{"formula": "Ga8RuU2", "sg": "No. 123", "case": "+0.8% uniaxial strain along [001]", "measured": "unstrained Ga8RuU2 (P4/mmm): volume 18.53 Å³/atom (diffraction)", "xc": "r²SCAN", "remark": "not the ground state; doubtful", "cell volume per atom [A^3/atom]": 18.7}
{"formula": "NbCsRb2O4", "sg": "No. 121", "xc": "GGA-PBEsol", "cell volume per atom [A^3/atom]": 24.4}
{"formula": "Cu3CoTi4", "sg": "No. 107", "xc": "r²SCAN", "cell volume per atom [A^3/atom]": 13.8}
{"formula": "Ni3Co3Ge2Si2", "sg": "No. 8", "xc": "GGA-PBEsol", "cell volume per atom [A^3/atom]": 12.0}